Calculated properties

Calculations on MnB$_{2}$S$_{4}$ (I$\bar{4}$, #82) with r2SCAN yield a volume of 16.4 Å³ per atom.

With r2SCAN, we obtain for LaRh$_{3}$Ge$_{2}$ (P6/mmm, #191) an energy above competing phases of 19 meV/atom.

With r2SCAN, we obtain for Y$_{3}$Au$_{3}$Sb$_{4}$ (I$\bar{4}$3d, #220) a theoretical least direct gap of 0.89 eV.

With r2SCAN, we obtain for Ti$_{2}$SnB (R$\bar{3}$m, #166) a volume of 15.2 Å³ per atom.

Calculations on CsAlI$_{4}$ (cesium tetraiodoaluminate) (I4$_{1}$/amd, #141) with r2SCAN+rVV10 yield a net moment of 0.00 μB per atom.

Calculations on Cs2K7Br9 (Amm2) with r2SCAN+rVV10 yield a volume of 41.2 Å³ per atom.

Calculations on KNaAl$_{2}$S$_{4}$ (P2$_{1}$, #4) with HSE06 yield a theoretical least direct gap of 4.73 eV.

Calculations on LiGaS$_{2}$ (lithium thiogallate) (I$\bar{4}$2d, #122) with an optimally tuned hybrid (PBE-based, with a spin-orbit correction) yield a theoretical excess of the least direct gap over the band gap, by the optimally tuned hybrid of 0.00 eV.

Calculations on TlAgTeO3 (Iba2) with r2SCAN+rVV10 yield an energy of formation of -0.84 eV per atom.

Calculations on TiCuAs (P$\bar{6}$2m, #189) with r2SCAN yield a volume of 14.5 Å³ per atom.

Calculations on NaBa$_{2}$TcO$_{6}$ (Fm$\bar{3}$m, #225) with r2SCAN yield a density of 5.77 g/cm³, an energy above competing phases of -83 meV/atom and a cohesive energy of 5.20 eV/atom.

With r2SCAN+U, we obtain for K2Fe6O9 (P-1) a largest atomic moment of 3.81 μB, a magnetisation of 0.00 T and a lead of parallel spins over the best other order of -206 meV per magnetic atom.

With PBE, we obtain for Ca$_{3}$PN (Pm$\bar{3}$m, #221) a volume of 21.0 Å³ per atom. In the lab, it shows a volume of 21.16 Å³/atom (diffraction).

Calculations on Ta$_{4}$PdS$_{2}$ (I4/mmm, #139) with r2SCAN+rVV10 yield a net moment of 0.00 μB per atom.

Calculations on BaAc$_{2}$Th$_{2}$O$_{8}$ (R$\bar{3}$m, #166) with r2SCAN yield an energy of formation of -3.73 eV per atom.

With r2SCAN+U, we obtain for Mn2TcO4 (Imma) a density of 5.37 g/cm³.

Calculations on B2 nickel monoaluminide (compare: mixture) with LDA against the same mixture yield an energy in LDA above the mixture of its competing phases of -53 meV per atom.

With r2SCAN+D4, we obtain for AsS$_{2}$BrF$_{6}$ (P1, #1) a net moment of 0.00 μB per atom.

With r2SCAN+U, we obtain for NaMn$_{3}$SbO$_{6}$ (C2, #5) a density of 4.95 g/cm³ and an energy above competing phases of 44 meV/atom.

With r2SCAN+rVV10, we obtain for Ba$_{3}$Cd$_{2}$Sb$_{4}$ (C2/m, #12) an energy of formation of -0.96 eV per atom.

Calculations on SrCo$_{3}$B$_{2}$ (P6/mmm, #191) with r2SCAN yield a net moment of 0.00 μB per atom.

Calculations on CaCrF$_{4}$ (I4/mcm, #140) with r2SCAN+U yield an energy of formation of -3.50 eV per atom.

Calculations on Na$_{2}$IrO$_{4}$ (Pbam, #55) with r2SCAN+rVV10 (remark: the magnetic order is undecided) yield a largest atomic moment of 0.36 μB, a magnetisation of 0.14 T, a size of the spin polarisation at Fermi level of 100 % and a lead of parallel spins over the best other order of 3 meV per magnetic atom.

With r2SCAN+rVV10, we obtain for Cu$_{2}$Cl$_{3}$ (Imm2, #44) a theoretical band gap of 0.00 eV.